Computed values

Within PET-OMat-S (machine-learned potential), FeCo3Ni3Ge (P4mm) (under uniaxial strain of -1.2% in the [100] direction) is found to have a V/N of 11.1 A^3/atom.
Ge2SiC (P3m1) (at p = 4 GPa) was studied in LAK, where its V/N equals 17.9 A^3/atom.
Ge2Si (P3m1) (under biaxial strain of +1.5% in the (0001) plane) was studied in SevenNet-l3i5 (machine-learned potential), where its V/N equals 22.9 A^3/atom.
Within PBE+D3(BJ), Mo3ReS8 (Imm2) (under uniaxial strain of -2.4% in the [100] direction) is found to have a V/N of 16.9 A^3/atom.
Na6S5O (P31m) (under biaxial strain of -1.5% in the (0001) plane) was studied in BLYP, where its V/N equals 22.9 A^3/atom.
Cd2SnMgO4 (P4mm) (at p = 7.5 GPa) was studied in r²SCAN, where its V/N equals 13.0 A^3/atom.
Within GGA-PBE, rocksalt yttrium phosphide (Fm-3m) is found to have a V/N of 22.8 A^3/atom. Experiment gives it a volume of 22.69 Å³/atom (diffraction).
Within GGA-PBE, beta-calcium is found to have a V/N of 42.2 A^3/atom. Measurements on Ca (Fm-3m) find a volume of 43.63 Å³/atom (299 K, diffraction).